Simulation summary

We ran r2SCAN+rVV10 on the (023) surface of Hf4SiC2 (Cmcm) and found that its vacuum work function is 3.72 eV.

We ran r2SCAN on Ti16Ge8Si24C (P1) (spin polarization neglected) and found that its formation enthalpy is -0.42 eV/atom.

When gallium(III) selenide (Ga2Se3) (R-3m) is calculated with r2SCAN+D4, the modulus of rigidity is 22 GPa and the E is 56 GPa. Measurements on Ga2Se3 (F-43m) find a Young's modulus of 60.5 GPa (Berkovich nanoindentation).

We ran r2SCAN on Sn11HfO24 (Pmmm) and found that its calculated density is 7.10 g cm⁻³, its ΔE vs. competing phases is 9 meV/atom and its cohesive energy per atom is 5.09 eV/atom.